Calculated properties

Crystal  Space group  System  Method  Result  observed
AlGeNO2  Imma  -  M05  theoretical band gap 1.9 eV  -
RbAuF6  R-3m  -  HSE06  volume 17 Å³ per atom  -
ordered In0.25Al0.75P  Amm2  biaxial ε_∥ = +1%, (100) plane  GGA-PBEsol  volume 22 Å³ per atom  -
WHf3S4Se4  R3m  -  r²SCAN  lattice constant a 7.440 Å; lattice constant c 17.32 Å; density 6.981 g/cm³; mean distance to the nearest neighbour 2.523 Å  -
Nb3W  Immm  -  GGA-PBEsol  lowest optical phonon at the zone centre (negative if imaginary) 149.3 cm⁻¹  -
LiH4PCO3  P21/c  under uniaxial strain of -2.4% in the [010] direction  rVV10  volume 10 Å³ per atom  unstrained LiH4PCO3 (P21/c): volume = 9.95 Å³/atom (85 K, diffraction)
KPF6  R-3  shear strain of +5.4% between the [0001] and [11-20] directions  v2-sregTM  theoretical band gap 7.7 eV  -
Nb2Co2SiGe  P-4m2  under uniaxial strain of +1.2% in the [001] direction  GGA-PBEsol  hole mass (harmonic mean over directions) 0.559 m_e; energy relative to the unstrained cell 1.811 meV/atom; uniaxial stress, positive in tension 3.297 GPa  -
BaSrHgGe  F-43m  -  GGA-PBEsol  formation energy -0.6 eV per atom  -
Pb3BiO6  R-3  -  r²SCAN  density of states within about 0.2 eV of the Fermi level 0.112 states/eV per atom  -
C16H12N8O2  P-1  -  SCAN0  theoretical smallest direct gap 3.950 eV  -
Ir8Pt  I4/mmm  -  GFN1-xTB (tight binding)  volume 16 Å³ per atom  -